Computed values

rSCAN predicts that 4H-silver (P6₃/mmc, no. 194) (shear strain of +4.5% between the [0001] and [112̄0] directions) (remark: doubtful: the differences between the cells may be largely numerical noise or rounding) has a DOS within ~0.2 eV of EF of 0.261 states/eV per atom.
PBEsol predicts that K₂PbSnO₃ (C2, no. 5) has an a of 11.74 Å, a unit-cell parameter b of 8.354 Å, a lattice parameter c of 8.353 Å, a theoretical density of 5.134 g/cc, a nearest-neighbor distance averaged over all atoms of 2.295 Å and an interaxial angle β in the conventional cell of 134.4 °.
revPBE gives SrYCo₄C₄ (F222, no. 22) a V/N of 11.9 Å^3/atom.
LDA gives ordered LiCl₀.₅I₀.₅ (R3̄m, no. 166) (-3.6% biaxial (101̄0) strain at constant perpendicular cell length) a nearest-neighbor distance averaged over all atoms of 2.574 Å, a d_min(Cl–first shell) of 2.509 Å and a maximum first-shell Cl–neighbour separation r_max of 2.593 Å.
rev-vdW-DF2 predicts that ScAuH₂F₂ (R3m, no. 160) has an a of 3.311 Å, a lattice parameter c of 25.77 Å, a theoretical density of 5.741 g/cc and a nearest-neighbor distance averaged over all atoms of 1.932 Å.
PBEsol predicts that SiC (P3m1) (remark: without LO-TO splitting) has a highest Γ-point phonon frequency of 920 cm⁻¹. Measurements on SiC (3C (zinc blende), F-43m) find a highest zone-centre phonon of 797.5 cm⁻¹ (292 K, FTIR reflectance).
LDA gives SnZnO₂ (Cmc2₁, no. 36) an electron effective mass of 0.21 m_0.
r²SCAN gives SnWO₅ (Pm, no. 6) a V/N of 13.6 Å^3/atom.
LDA predicts that FeSe₂ (iron diselenide) (P3̄m1, no. 164) (remark: not the ground state; doubtful: it includes the strain energy of another functional's geometry) has a ΔHf of -0.30 eV/atom. Measurements on FeSe2 (phase not stated) find a formation enthalpy of -108.7 kJ/mol, or -0.3755 eV/atom (298.15 K, derived from measured decomposition enthalpy at 857 K, decomposition calorimetry).
PBE gives Zr₄O₇Te (Pmm2, no. 25) (under uniaxial strain of +2.4% in the [010] direction) a DOS within ~0.4 eV of EF of 0.067 states/eV per atom.
PBE predicts that MnMg₂S₃ (I4̄m2, no. 119) (remark: doubtful: it includes the strain energy of another functional's geometry) has a ΔHf of -1.15 eV/atom.
LDA gives Sn₄SSeTe₂ (C2/m, no. 12) a ⟨dNN⟩ (Sn site, 6-fold coordination) of 3.002 Å.
WC predicts that CoAg₂Cu (Pmm2, no. 25) (remark: doubtful: it includes the strain energy of another functional's geometry) has a ΔHf of 0.33 eV/atom.
rSCAN predicts that ZrSnTe₄ (P2/m, no. 10) (remark: doubtful: it includes the strain energy of another functional's geometry) has a ΔHf of -0.54 eV/atom.
PBE predicts that Mg₆S₃Se₂Te (P3m1, no. 156) has a hole effective mass (harmonic mean over directions) of 0.488 m_0.
r²SCAN gives NaOH (sodium hydroxide) (P4/nmm, no. 129) a theoretical bandgap energy of 3.38 eV.
SevenNet-0 (machine-learned potential) gives ferroelectric LiNbO3 (R3c) a V/N of 11.1 Å^3/atom. In the lab, it shows a volume of 10.62 Å³/atom (300 K, diffraction).
LAK predicts that AuCuSn₂ (R3, no. 146) has a DOS within ~0.4 eV of EF of 0.337 states/eV per atom.
PBEsol predicts that K2SbNbO6 (P4/mmm) (at 15 GPa) has an a of 3.892 Å, a lattice parameter c of 7.752 Å, a theoretical density of 5.499 g/cc, a nearest-neighbor distance averaged over all atoms of 2.102 Å, a d_min(O–first shell) of 1.937 Å and a maximum first-shell O–neighbour separation r_max of 1.946 Å.
PBEsol gives MgVAsO6 (Cm) (+0.75% uniaxial strain along [001]) a strain energy of 0.118 meV atom⁻¹ and a stress along the uniaxial loading direction (positive for tension) of 0.667 GPa.
Stillinger-Weber (force field) gives CdZnSSe (R3m, no. 160) an incompressibility of 68 GPa.
WC predicts that full-Heusler Co₂FeAl (under uniaxial strain of +1.5% in the [001] direction) (remark: doubtful) has a DOS within ~0.2 eV of EF of 0.267 states/eV per atom and a spin polarization near EF of 64.89 %.
SevenNet-l3i5 (machine-learned potential) predicts that LuAlTa₂O₈ (P2, no. 3) has a Hill shear modulus of 66.51 GPa, a polycrystalline Young's modulus (Hill) of 178.0 GPa, a Poisson's ratio from the Hill-averaged bulk and shear moduli of 0.338, a longitudinal wave velocity of the polycrystalline aggregate of 5.728 km/s, a transverse elastic wave velocity in the polycrystal of 2.832 km/s and a ΘD (elastic) of 418.8 K.
PET-OMAD-S (machine-learned potential) predicts that GaAlO₃ (R3c, no. 161) (under biaxial strain of +0.75% in the (101̄0) plane) has a V/N of 9.2 Å^3/atom.